Within DFT (PBEsol), Y2Ru3Ni (#166) ((11-20) biaxial strain, ε = +1%) is found to have a volume of 16.7 Å³ per atom. CuAlGeSe4 (I-4) was studied in DFT (PBEsol), where its lattice constant a equals 5.465 Å, its lattice constant c equals 10.65 Å, its density equals 5.003 g/cm³, its mean distance to the nearest neighbour equals 2.403 Å, its shortest distance from Ge to its first shell of neighbours equals 2.400 Å and its longest distance from Ge to its first shell of neighbours equals 2.400 Å. Measurements on CuAlGeSe4 (I-4) find a = 5.565, c = 10.682 Å (295 K, powder X-ray diffraction). Measurements on CuAlGeSe4 (tetragonal) find a density of 4.75 g/cm³ (experimental density). Within GFN1-xTB (tight binding), GeSi2N4 (#6) ((001) biaxial strain, ε = +2.4%) is found to have a volume of 12.1 Å³ per atom. Within DFT (PBEsol), RuNi3Ge2Si2 (#6) is found to have a volume of 12.8 Å³ per atom. Within DFT (PBE), PbCdTe2 (#160) is found to have a lattice constant a of 4.706 Å, a lattice constant c of 52.28 Å, a density of 5.712 g/cm³ and a mean distance to the nearest neighbour of 2.965 Å. Within SevenNet-0 (machine-learned potential), LaCrO3 (#194) (remark: without LO-TO splitting) is found to have a highest zone-center phonon of 653 cm⁻¹. Within DFT (PBEsol), YAlGa2N4 (#160) (at the lattice parameters of YScGa2N4) is found to have an electron effective mass of 0.29 electron masses. Mg2SeTe (R3m) was studied in DFT (r2SCAN), where its lattice constant a equals 4.379 Å, its lattice constant c equals 21.52 Å, its density equals 3.556 g/cm³ and its mean distance to the nearest neighbour equals 2.631 Å.